Computed values

Compound  Space group  Case  Theory  Calculated VBM–CBM gap [eV]  observed
AgGaV2O6  P4/mmm  -  rSCAN  0.0  -
rhombohedral LiO3Sb  R-3, #148  -4.5% equibiaxial strain in (11-20), other strain components zero  SCAN  4.0  -
GeSi3O8  C2  -  DFT-PBE  4.7  -
triclinic scandium aluminum indium nitride (Sc2AlIn3N6)  P1, #1  +1.5% biaxial strain parallel to (010)  DFT (LDA)  1.6  -
AgSbBr4  P2/m  at 1 GPa  DFT-HSE06  1.8  -
cubic BaO3Ti  Pm-3m, #221  uniaxially strained by +3% along [001]  WC  1.7  unstrained BaO3Ti (Pm-3m): band gap 3.41 eV (thermal gap from high-temperature equilibrium conductivity (above 600 C), conductivity minimum vs PO2)
orthorhombic intermetallic TaW  Cmmm, #65  -3.6% biaxial strain parallel to (100)  DFT-r2SCAN  0.0  -
β-N4Si3  -  -  r2SCAN+D3(BJ)  4.9  N4Si3 (amorphous): band gap 5.0 eV (approximate value)
tetragonal B2NP  P-4m2, #115  -  DFT-PBEsol  0.3  -
orthorhombic intermetallic CoRhAl2  Imm2, #44  in the CoNiAl2 lattice  DFT-PBE  0.0  -
WMoS2Se2  -  sheet  DFT-HSE06  2.2  -
2H-WS2  P63/mmc  at 1 GPa  rev-vdW-DF2  0.9  WS2 (2H, P63/mmc) at ambient pressure: band gap 1.35 eV (single crystal, 300 K, indirect, optical absorption)
Ge2SbGaTe5  P3m1  -1.5% biaxial strain in the (0001) plane  rev-vdW-DF2  0.0  -
orthorhombic barium bismuth tantalum oxide (Ba2BiTaO6)  Pmm2, #25  uniaxially strained by +1% along [001]  HSE06@PBE  3.0  Ba2BiTaO6 (R-3): band gap 3.2 eV (film, 40 nm, optical absorption)
Cu2ZnSnS4  I-4  +2.25% shear strain between [100] and [001]  DFT (LDA)  0.2  -
monoclinic zirconium molybdenum nitride (ZrMo5N6)  C2/m, #12  -  rev-vdW-DF2  0.0  -
Si2GeO6  C222  -1% biaxial strain in the (001) plane  DFT-r2SCAN  5.4  -
monoclinic titanium hafnium molybdenum carbide (Ti2HfMoC4)  P2/m, #10  uniaxially strained by +3.6% along [001]  LAK  0.0  -
Hg2Cd  I4/mmm  -  DFT-r2SCAN  0.0  -
cubic Ag2O  Pn-3m  -  HSE06+D3(BJ)  1.1  band gap 1.4 eV
monoclinic lanthanum lutetium tantalum oxide (LaLuTa2O8)  C2, #5  -3.6% biaxial strain parallel to (100)  r2SCAN+rVV10  4.4  -
orthorhombic zirconium hafnium oxide (ZrHf3O8)  Pmm2, #25  -  rSCAN  5.0  -
PbFBr  P4/nmm  -  RPBE  2.2  -
orthorhombic yttrium indium gallium phosphide (Y2In3GaP6)  Pmm2, #25  4 GPa  DFT (LDA)  0.0  -